Calculated properties

PET-MAD-S 1.6+D3(BJ) (machine-learned potential) run on Hg1 Mg1 S2 in P-4m2, tetragonal finished: bulk modulus K = 59 GPa
SevenNet-0 (machine-learned potential) run on Ba2CaTi3O9 in P4/mmm finished: mean atomic volume = 12.7 Å³ per atom
PET-OMat-S (machine-learned potential) run on Al1 In1 P1 Sb1 in P3m1, trigonal finished: mean atomic volume = 28.0 Å³ per atom
PBE+U run on KMgMnF6 in Imma finished: mean atomic volume = 15.5 Å³ per atom
r2SCAN+SOC run on Bi1 Li1 O6 Ti2 in R3, rhombohedral, +1% (0001) biaxial strain finished: electron effective mass m* = 1.32 m_0
r2SCAN run on SiC in I-4m2 finished: calculated band-gap energy = 0.00 eV; vs measured: SiC (phase not stated): band gap 3.26 eV
r2SCAN run on Cd2STe in Cm, +3% biaxial strain in the (010) plane (remark: doubtful) finished: strain-induced change in total energy = 12.13 meV per atom
MS2 run on O6 Si2 Sn1 in C222, orthorhombic, fixed Si2GeO6 cell finished: calculated band-gap energy = 3.70 eV
PBE run on rock-salt NbC in Fm-3m finished: mean atomic volume = 11.3 Å³ per atom; vs measured: volume 11.16 Å³/atom (diffraction)
PBEsol run on F6 Fe1 K3 in Fm-3m, cubic finished: mean atomic volume = 17.0 Å³ per atom
PBE run on In3 Mg1 in P4/mmm, tetragonal, optimized from a Cmmm geometry finished: mean atomic volume = 25.7 Å³ per atom
GLLB-SC run on Bi1 Na1 S2 in I41/amd, tetragonal, +1.2% [100] uniaxial strain finished: calculated minimum direct energy gap = 1.603 eV; vs measured: Bi1 Na1 S2 (alloy, Fm-3m): band gap 1.4 eV (nanostructure, optical absorption)
PBE run on NbTlAlAs2 in P-4m2 finished: mean atomic volume = 25.1 Å³ per atom
optB88-vdW run on TiNbO4 in P-4m2, at 6 GPa finished: net spin moment = 0.15 Bohr magnetons per atom
SevenNet-l3i5 (machine-learned potential) run on N3 Nb1 Ta2 in R32, rhombohedral, +1.6% (10-10) biaxial strain (remark: without LO-TO splitting) finished: ω_max(Γ) = 542 cm-1
LDA run on F4 Mg1 Zn1 in Cmmm, orthorhombic, under uniaxial strain of +1.6% in the [010] direction, other dimensions fixed finished: wavenumber of the lowest-lying optical phonon at the Brillouin zone centre (negative if imaginary) = 65.85 cm-1